crystal & space group & case & method & remark & result & experiment \\
\hline
GaIn₅As₃Sb₃ & #25 & [100] axis strained uniaxially by +1.2% & r²SCAN0 & doubtful: the run may have ended in a false, metastable or unconverged electronic or spin state & calculated band gap 0.2 eV & - \\
Ru₃RhCo₆ & #156 & uniaxial ε_[11̄00] = +4.5%, ε_⊥ = 0 & GGA-PBEsol & - & net magnetic moment μ 0.8 Bohr magnetons per atom & - \\
Sr2CN2F2 & P-3m1 & - & GGA-PBEsol & - & V/N 16 Å^3/atom & - \\
TaTiMn & Imma & - & SevenNet-l3i5 (machine-learned potential) & - & enthalpy of formation -0.2 eV per atom & - \\
C₁₃H₆Cl₂N₃O₂ & #14 & -4.5% equibiaxial strain in (001), other strain components zero & N12-SX & - & calculated band gap 1.2 eV & - \\
NiTa₂Cl₁₂ & #2 & - & B1WC & - & calculated band gap 3.1 eV & - \\
CoPtRh₃Al₃ & #99 & - & MS-PBEl & - & V/N 13 Å^3/atom & - \\
ZrSnS₂Se₂ & #8 & (010) plane strained biaxially by +1.5% & GGA-PBEsol & - & ΔE vs. the undeformed cell 2.144 meV/atom; mean biaxial stress (tension positive) 1.065 GPa & - \\
Al₂AgCu₄ & #160 & - & r²SCAN & - & average DOS within approximately ±0.2 eV of the Fermi level 0.257 states/eV per atom & - \\
Zr₃Ta₅Si₈ & #6 & - & PET-MAD-S 1.6 (machine-learned potential) & - & enthalpy of formation -0.7 eV per atom & - \\
SiO₂ & #14 & - & optB86b-vdW & - & calculated direct gap E_g,dir 5.502 eV & SiO2 (P42/mnm): optical gap 8.75 eV (single crystal, 290 K, optical absorption threshold) \\
1T-HfS₂ & - & - & rev-vdW-DF2 & - & K_0 39 GPa & bulk modulus 31.9 GPa \\
In₄SnTe₄ & #205 & - & r²SCAN+D3(BJ)-ATM & - & lowest zone-center optical phonon frequency (negative if imaginary) 27.72 cm-1 & - \\
V₄WCr₃N₄ & #38 & - & TASK & - & average DOS within approximately ±0.4 eV of the Fermi level 0.473 states/eV per atom & - \\
CuO & #131 & (110) plane strained biaxially by +0.75% & r²SCAN-L & - & average DOS within approximately ±0.2 eV of the Fermi level 0.561 states/eV per atom; average band velocity magnitude at E_F 2.932 10⁵ m/s; ΔE vs. the undeformed cell 0.379 meV/atom; mean biaxial stress (tension positive) 1.088 GPa & - \\
Ba₂PtF₆ & #139 & - & r²SCAN & - & theoretical density 6.716 g/cm3; mean nearest-neighbour (NN) spacing 2.334 Å; unit-cell parameter a 4.495 Å; c-axis length 14.29 Å; average Pt-site bond length (6 nearest neighbors) 2.165 Å & - \\
C3O2 & Cmce & - & HSE06+D3(BJ) & doubtful: it includes the strain energy of another functional's geometry & enthalpy of formation -0.2 eV per atom & - \\
FeGe2 & I4/mcm & +1.5% uniaxial strain along [001], other dimensions held & GGA-PBEsol & - & net magnetic moment μ 0.4 Bohr magnetons per atom & - \\
Ag₂Sb₂MnSe₆ & #12 & in the unit cell of Ag₂Sb₂MnS₆ & LDA+SOC & - & average DOS within approximately ±0.4 eV of the Fermi level 0.379 states/eV per atom; highest spin magnetic moment among all atomic sites 3.449 μ_B; maximum magnitude of the site-projected orbital moment 0.037 μ_B & - \\
Ag4Zn2SnSiO8 & P1 & - & HSE & - & V/N 14 Å^3/atom & - \\
C6H5NO2 & P-1 & at 0.5 GPa & mBEEF & - & calculated direct gap E_g,dir 3.619 eV & - \\
Fe₃Al & #225 & (111) plane strained biaxially by +2% & SCAN+rVV10 & - & average DOS within approximately ±0.2 eV of the Fermi level 0.771 states/eV per atom; average band velocity magnitude at E_F 3.328 10⁵ m/s; spin polarization ratio near the Fermi energy -54.28 %; highest spin magnetic moment among all atomic sites 2.563 μ_B & unstrained Fe3Al (ordered bcc, Fm-3m): ordered moment 2.14 μB (for Fe, Fe site with eight Fe neighbours) \\
ZnGeP₂ & #39 & - & HSE & - & V/N 20 Å^3/atom & ZnGeP2 (I-42d): volume 20.05 Å³/atom (diffraction) \\
C10H6Cl2N2S2 & P-1 & at 4 GPa & HSE06+D3 & - & unit-cell parameter a 5.729 Å; unit-cell parameter b 6.864 Å; c-axis length 12.19 Å; theoretical density 2.057 g/cm3; mean nearest-neighbour (NN) spacing 1.293 Å; shortest N nearest-neighbour distance 1.290 Å & - \\